DFT results

## lonsdaleite-type Sn
r2SCAN results
near-Fermi-level density of states (DOS, window half-width ≈ 0.2 eV): 0.023 states/eV per atom

## TiSiC2 (space group Pm)
PBE results
average volume per atom: 12 Å3/atom

## La3Tl (space group Pm-3m), +2.4% biaxial strain in the (001) plane, other dimensions held
CHGNet 0.3.0 (machine-learned potential) results
strain energy Es: 8.268 meV per atom
direction-averaged in-plane stress σip (positive for tension): 1.401 GPa

## N2 Ta1 V1 (space group Imm2), -1.5% uniaxial deformation along [010]
PBEsol results
average volume per atom: 10 Å3/atom

## Hf1 N2 W1 (space group P-6m2)
RPBE results
near-Fermi-level density of states (DOS, window half-width ≈ 0.2 eV): 0.315 states/eV per atom
⟨vF⟩: 2.749 10⁵ m/s

## Ni4GeSi (space group Pmc21)
PET-OMat-S (machine-learned potential) results
average volume per atom: 11 Å3/atom

## TiNbVN3 (space group Imm2), +3% uniaxial strain along [100]
r²SCAN+rVV10 results
net spin moment: 0.3 μB/atom

## O8 Sc1 Ta2 Y1 (space group P2)
HSEsol results
computed min. direct gap: 5.768 eV

## Mn1 V3 (space group Cmmm)
PBE results
enthalpy of formation: -0.1 eV atom⁻¹

## Ni4GeSi3 (space group R3), -3% biaxial strain in the (10-10) plane
r²SCAN+rVV10 results
near-Fermi-level density of states (DOS, window half-width ≈ 0.2 eV): 0.342 states/eV per atom

## Co3 In1 O6 (space group R3), lattice parameters set to Ti3InO6 values
PBEsol results
mean distance to the closest neighbouring atom: 1.948 angstrom
mean distance between the cobalt site and the 6 closest atoms: 2.036 angstrom

## zinc-blende Sn0.5Ge0.5
PBE results
volumetric mass density: 5.296 g cm⁻³
mean distance to the closest neighbouring atom: 2.691 angstrom
lattice parameter a: 6.214 angstrom
shortest distance between tin and a neighbouring atom: 2.691 angstrom

## Ge1 P1, atomically thin sheet, in-plane strain: -0.5%, biaxial
PBEsol results
electron affinity: 4.0 eV

## Nb1 O10 Ta1 V2 (space group Pm), +1.12% shear, axes [010] and [100]
PBE results
computed bandgap: 1.7 eV

## HfMo2 (space group Fd-3m)
WC results
average volume per atom: 18 Å3/atom
experiment: volume = 17.93 Å³/atom (diffraction)

## ordered MoS1.5Se0.5 (space group P3m1)
PBE+D3(BJ) results
average volume per atom: 18 Å3/atom

## ordered Mg0.5Zn0.5O (space group Cm)
LDA results
average volume per atom: 12 Å3/atom

## bromargyrite (AgBr), initial structure: rock salt
GFN1-xTB (tight binding) results
longitudinal sound speed in the polycrystalline material: 3.341 km/s
S-wave velocity of the polycrystalline material: 1.321 km/s
θD from the mean sound velocity: 152.2 K
experiment: longitudinal speed of sound = 3.06 km/s (low temperature, LA phonon velocity near zone centre), Debye temperature = 140 K (calorimetric)

## ZrAgGe (space group I4/mmm)
PBE results
near-Fermi-level density of states (DOS, window half-width ≈ 0.2 eV): 0.285 states/eV per atom

## N5 Sc3 Y2 (space group I4/mmm)
PET-OMat-S+D3(BJ) (machine-learned potential) results
C44: 139.2 GPa

## HfS2 (space group P63mc)
PET-OMat-S+D3(BJ) (machine-learned potential) results
average volume per atom: 22 Å3/atom

## Cd2SSe (space group P4/mmm), at 8 GPa
LDA results
lattice parameter a: 3.764 angstrom
c-axis length: 5.333 angstrom
volumetric mass density: 7.382 g cm⁻³
mean distance to the closest neighbouring atom: 2.662 angstrom
shortest Cd nearest-neighbour distance: 2.662 angstrom
largest Cd–ligand distance in the first coordination shell: 2.666 angstrom

## Cl3 N1 Ni3 (space group Pm-3m)
PBEsol results
average volume per atom: 13 Å3/atom

## Al1 As1 Ba2 Se6 (space group P4/mmm)
PBE results
volumetric mass density: 5.218 g cm⁻³
mean distance to the closest neighbouring atom: 2.765 angstrom
lattice parameter a: 5.122 angstrom
c-axis length: 10.31 angstrom
mean distance between the arsenic site and the 6 closest atoms: 2.582 angstrom